DFT results

Compound & Symmetry & Case & Theory & Result & experiment \\
\hline
CdZn3O4 & P3m1 & neutral O vacancy (site 2 of 4), 32-atom cell & DFT-PBE & theoretical maximum gap around the Fermi energy 0.255 eV; theoretical electronic gap between occupied and empty levels 0.255 eV & CdZn3O4 (alloy, P63mc): band gap 2.46 eV (film, near-band-edge luminescence) \\
BaZrO$_{3}$ & No. 65 & oxygen-site nitrogen (site 2 of 2), biaxial ε$_{∥}$ = +0.8% on (110), 4.17% N & DFT-PBE & theoretical maximum gap around the Fermi energy 2.091 eV; theoretical electronic gap between occupied and empty levels 0.256 eV & undoped BaZrO3 (cubic perovskite, Pm-3m): band gap 5.3 eV \\
AgAlSe$_{2}$ & No. 24 & silver-site lead, -1.5% (100) epitaxial strain, dopant fraction 1/8 & DFT-PBE & theoretical maximum gap around the Fermi energy 0.877 eV; theoretical electronic gap between occupied and empty levels 0.000 eV & undoped AgAlSe2 (I-42d): band gap 2.55 eV \\
monoclinic LaTaO4 & P21/c & neutral O vacancy (site 4 of 4), 24-atom cell & HSE06@PBE & theoretical maximum gap around the Fermi energy 3.776 eV; theoretical electronic gap between occupied and empty levels 1.517 eV & - \\
ScInN$_{2}$ & No. 25 & neutral scandium antisite on the indium site (site 1 of 3), 24 atoms/cell & AM05 & theoretical maximum gap around the Fermi energy 1.205 eV; theoretical electronic gap between occupied and empty levels 1.205 eV & - \\
Sc$_{2}$InGaO$_{6}$ & No. 164 & - & PW91 & theoretical maximum gap around the Fermi energy 2.187 eV; theoretical electronic gap between occupied and empty levels 2.187 eV & - \\
Li$_{2}$TaNbO$_{6}$ & No. 146 & neutral vacancy on the niobium sublattice, 40 atoms/cell & HSEsol & theoretical maximum gap around the Fermi energy 1.616 eV; theoretical electronic gap between occupied and empty levels 0.000 eV; total magnetic moment per cell 5 μ_B; maximum spin magnetic moment on a single atom 0.932 μ_B & - \\
Y2TaNbO8 & C2 & - & HSE03 & theoretical maximum gap around the Fermi energy 4.911 eV; theoretical electronic gap between occupied and empty levels 4.911 eV & - \\